DFT results

PET-MAD-S 1.6+D3(BJ) (machine-learned potential) predicts that wurtzite aluminum antimonide (-2.25% biaxial strain parallel to (10-10), zero out-of-plane strain) has an energy relative to the unstrained cell of 12.14 meV/atom and a mean in-plane stress, positive in tension of -3.126 GPa.
DFT (PBE) predicts that TaTiIr$_{4}$ [#216] has a formation energy of -0.29 eV per atom.
SevenNet-l3i5 (machine-learned potential) gives In$_{10}$SbP$_{3}$As$_{6}$ [#1] (+1.5% shear, axes [001] and [100]) an energy relative to the unstrained cell of 0.576 meV/atom and a shear stress of 0.420 GPa.
DFT (r2SCAN) gives Hf$_{2}$TaNbN$_{4}$ [#187] (P-6m2 ordering, 40% unlike pairs) a volume of 11.0 Å³ per atom.
DFT (PBE) gives 4H-silicon carbide a calculated smallest direct gap of 3.340 eV. Experimentally, SiC (3C, F-43m) has a smallest direct gap of 6.0 eV (298 K).
DFT (PBEsol) gives BaSrZr$_{2}$O$_{6}$ [#123] a lowest optical phonon at the zone centre (negative if imaginary) of -44.44 cm⁻¹.
DFT (PBEsol) predicts that Ta$_{2}$S$_{5}$ [#65] (pressurized to 1.5 GPa) has a density of states within about 0.2 eV of the Fermi level of 0.531 states/eV per atom.
DFT (PBE) predicts that Si$_{3}$Ge$_{2}$Sn [#44] ((001) in-plane biaxial strain of -0.5%) has a longest distance from Sn to its first shell of neighbours of 2.611 Å and a strain normal to the (001) plane of 0.377 %.
PBE+D3(BJ) gives W$_{3}$MoS$_{4}$Se$_{4}$ [#25] ((010) in-plane biaxial strain of +2%) a volume of 19.2 Å³ per atom.
SevenNet-0 (machine-learned potential) gives As$_{3}$N$_{5}$ [#44] ((100) in-plane biaxial strain of -1.2%) an energy relative to the unstrained cell of 1.450 meV/atom and a mean in-plane stress, positive in tension of -1.641 GPa.
SevenNet-l3i5+D3(BJ) (machine-learned potential) predicts that Se5Te [C2] (+3% biaxial strain in the (010) plane) has a volume of 27.2 Å³ per atom.
MACE-MPA-0 (machine-learned potential) gives ZrFe$_{2}$C [#225] a lowest optical phonon at the zone centre (negative if imaginary) of -341.2 cm⁻¹.
DFT (PBEsol) gives AgRu [#40] a density of states within about 0.4 eV of the Fermi level of 1.111 states/eV per atom and an energy relative to the P-6m2 order of 2.596 meV/atom.
SCAN predicts that PbAl$_{2}$ZrO$_{6}$ [#155] (remark: doubtful: it includes the strain energy of another functional's geometry) has a formation energy of -2.90 eV per atom.
MEAM (force field) predicts that iridium [#227] has a volume of 15.0 Å³ per atom. Experimentally, Ir (Fm-3m) has a volume of 14.15 Å³/atom (diffraction).
HSE06@PBE predicts that β-lithium aluminum hydride has a calculated band gap of 4.87 eV.
PET-MAD-S 1.6 (machine-learned potential) gives GaAlB$_{2}$N$_{4}$ [#156] ((0001) in-plane biaxial strain of -1.5%) a volume of 8.2 Å³ per atom.
DFT (PBEsol) predicts that ordered Cd$_{0.5}$Zn$_{0.5}$S [#115] ((001) in-plane biaxial strain of +0.75%) has a lowest optical phonon at the zone centre (negative if imaginary) of 70.13 cm⁻¹, a mean electronic relative permittivity of 6.269 and a long-wavelength refractive index (mean over directions) of 2.504.
PBE+D3(BJ) predicts that NbSn$_{3}$S$_{8}$ [#187] has a volume of 21.0 Å³ per atom.
AM05 gives NaAgHgTe2 [P-4m2] a volume of 29.4 Å³ per atom.
PET-OMat-S (machine-learned potential) predicts that Co$_{6}$Cu [#164] has a lowest optical phonon at the zone centre (negative if imaginary) of 31.57 cm⁻¹.
PBE+D3(BJ) gives Cu$_{2}$PI [#187] (pressurized to 6 GPa) a volume of 20.0 Å³ per atom.
DFT (PBEsol) predicts that ScBAs$_{2}$ [#38] has a density of states within about 0.4 eV of the Fermi level of 0.252 states/eV per atom.
DFT (r2SCAN) gives ScTaNb2Mn2 [Imm2] (remark: doubtful: it includes the strain energy of another functional's geometry) a formation energy of 0.16 eV per atom.